| compound | symmetry | case | functional | result | experiment |
|---|---|---|---|---|---|
| LuAlO3 | R3c | (0001) biaxial strain, ε = -0.8% | GGA-PBEsol | m_e* 0.39 mₑ | - |
| MoSe2 | - | 2D sheet | PET-MAD-S 1.6 (machine-learned potential) | lowest zone-centre optic mode frequency (negative when imaginary) 145.8 1/cm | - |
| PtNi3Ge4 | P4/mmm | - | GGA-PBEsol | ΔH_f -0.11 eV/atom | - |
| Si3Ge2Sn | Imm2 | - | PBE0 | computed electronic band gap 1.61 eV | - |
| HfGeO4 | Pmn2_1 | - | HSE06@PBE | computed electronic band gap 5.65 eV | - |
| K3Cl2I | P-6m2 | - | GW (G0W0 from LDA) | computed lowest direct band-gap energy E_dir 5.629 eV | - |
| Hf3VCN3 | I4mm | (001) biaxial strain, ε = -0.5% | PET-OMat-S (machine-learned potential) | volume per atom 11.3 Å³ per atom | - |
| alpha-ThSi2-type CaSi2 | - | with the lattice vectors of LaSi2 | r²SCAN | computed electronic band gap 0.00 eV | unstrained CaSi2 (I41/amd): band gap 0 eV (a metal, no gap) |
| Ir2CoAl3 | C2/m | +2.4% uniaxial strain along [010], other dimensions held | r²SCAN | largest atomic spin magnetic moment 0.968 μ_B | - |
| WMo7N8 | Cm | at 3 GPa | GGA-PBE | volume per atom 10.0 Å³ per atom | - |
| Ba2La2MnO6 | I4/mmm | -1.5% strain along the [110] axis, no transverse cell relaxation | GGA-PBEsol | magnetic moment 0.36 Bohr magnetons per atom | - |
| AlGaP2 | P3m1 | -2% biaxial strain in the (0001) plane | GGA-PBE | m_e* 0.29 mₑ | - |